1. CaLaIn₆ (space group Fm3̄m, cubic): DFT-r2SCAN calculated electronic band gap 0.0 eV
2. NaYMg₂S₄ (space group P3̄m1, trigonal): DFT-HSE06 calculated electronic band gap 3.5 eV
3. wurtzite BAs (space group P63mc): DFT-r2SCAN calculated electronic band gap 1.3 eV; vs experimental value: BAs (F-43m): band gap = 1.8 eV (approximate value)
4. Zr₂Si₃ (space group Pmmn, orthorhombic): DFT-r2SCAN calculated electronic band gap 0.0 eV
5. SiB (space group P6₃/mmc, hexagonal): DFT-HSE06 calculated electronic band gap 0.0 eV
6. SiO2 (space group Fddd): DFT-HSE06 calculated electronic band gap 7.7 eV; vs experimental value: SiO2 (amorphous): band gap = 9.3 eV (photoconductivity)
7. CdAl2SiN4 (space group Pmn21): an optimally tuned hybrid with spin-orbit coupling calculated electronic band gap 4.3 eV
8. CsZnInAs₂ (space group I4̄m2, tetragonal): HSE06+D3 calculated electronic band gap 0.7 eV
9. Cr3Si-type Nb₃Al: DFT-r2SCAN calculated electronic band gap 0.0 eV; vs experimental value: band gap = 0 eV (a metal, no gap)
10. Zn₅SeS₄ (space group I4̄m2, tetragonal): DFT-HSE06 calculated electronic band gap 3.0 eV
11. dolomite-type BaTi(BO₃)₂: DFT-HSE06 calculated electronic band gap 4.2 eV
12. LuBO3 (space group P63/m): PBE0 calculated electronic band gap 7.5 eV